First-principles data

r²SCAN predicts that FeRhAl₂ in P4/mmm has a V/N of 12.9 Å3/atom.
r²SCAN predicts that B₂O₃ in P6₁ has a net spin moment of 0.00 Bohr magnetons per atom.
r2SCAN+U+rVV10 predicts that Ni₃SnO₅ in C2 has a density of 6.58 g/cm^3 and an energy above the lowest-energy combination of other phases of 88 meV/atom.
r2SCAN+U+rVV10 predicts that Co₂HfSnO₆ in P-3m1 has a net spin moment of 0.00 Bohr magnetons per atom.
r²SCAN predicts that Ba3SrO3 in Pmmn has a net spin moment of 0.00 Bohr magnetons per atom.
In the lab, VO2 (C2/m) shows a volume of 11.42 Å³/atom (diffraction). HSE predicts that VO₂(B) in C2/m has a V/N of 11.3 Å3/atom.
r2SCAN+rVV10 predicts that CoHf2Se6 in P-3m1 (remark: the magnetic order is undecided) has a net spin moment of 0.02 Bohr magnetons per atom.
r2SCAN+rVV10 predicts that LaAgSb2O5 in P21 has a theoretical bandgap energy of 0.17 eV.
r²SCAN gives the (121) surface of Zn2SiO4 in Imma a γ_surf of 0.96 J/m2.
r²SCAN gives GeV₂S₄ in Fd-3m a V/N of 18.5 Å3/atom.
r²SCAN gives BaCoO3 in Pm-3m a theoretical bandgap energy of 0.00 eV.
r2SCAN+U gives LiMo₂O₄ in Imma a site magnetic moment (max.) of 1.69 μ_B, a volume magnetization μ0M of 0.00 T and an energy of the lowest non-ferromagnetic order relative to the ferromagnetic state of -104 meV per magnetic atom.